First-principles data

| formula | space group | measured | functional | remark | bulk modulus B0 [GPa] |
|---|---|---|---|---|---|
| zircon-type VScO4 | - | bulk modulus 178 GPa (zircon, 300 K, high-pressure powder XRD) | DFT-r2SCAN | - | 164 |
| CaYIr2Ga | Imm2 | - | HISS | - | 117 |
| Cs2RbRhF6 | R-3 | - | PET-MAD-S 1.6 (machine-learned potential) | doubtful | 39 |
| GeHgS2 | #164 | - | PET-OMAD-S (machine-learned potential) | - | 32 |
| SrMoIr | P4/nmm | - | PET-OMAD-S (machine-learned potential) | - | 76 |
| CdMg4Te5 | #119 | - | DFT-PBEsol | - | 37 |
| MgSr2BaO | #123 | - | DFT-PBEsol | - | 32 |
| In2PSb | #160 | - | N12 | - | 51 |
| SnMgF6 | #225 | - | DFT-PBEsol | - | 79 |
| Mg3NBi | Pm-3m | - | DFT-r2SCAN | - | 82 |
| Al2Ga2Te5Se | #8 | - | rVV10 | - | 32 |
| AlGaSe2 | #62 | - | DFT-PBEsol | - | 36 |
| VWSiGe3 | #8 | - | PET-OMAD-S (machine-learned potential) | - | 170 |
| ZnAgZr2 | #25 | - | DFT-PBEsol | - | 112 |
| Y2BaO4 | #63 | - | MACE-MPA-0 (machine-learned potential) | - | 106 |
| MoW2Ta | #71 | - | DFT-PBEsol | - | 285 |
| TlZnCsF4 | #107 | - | PET-MAD-S 1.6 (machine-learned potential) | - | 34 |
| ScSeF | #63 | - | DFT-PBEsol | - | 65 |
| GaAl2BN4 | R3m | - | DFT-PBEsol | - | 218 |
| HgZnMgCl6 | #8 | - | LDA+U | - | 25 |
| Al2Pd | #225 | - | DFT-PBEsol | - | 119 |
| TiAs2O6Br2 | #147 | - | SevenNet-0+D3(BJ) (machine-learned potential) | - | 47 |
| CaTlNaS2 | #12 | - | PET-OMAD-S+D3(BJ) (machine-learned potential) | - | 43 |
| La2PSb | #123 | - | DFT-PBEsol | - | 65 |